{"compound": "Li4NH", "space_group": "No. 88", "method": "r2SCAN+D4", "remark": "without LO-TO splitting", "top zone-centre optical mode [1/cm]": 907, "measured": "highest zone-centre phonon 775 cm⁻¹ (powder, Raman spectroscopy)"}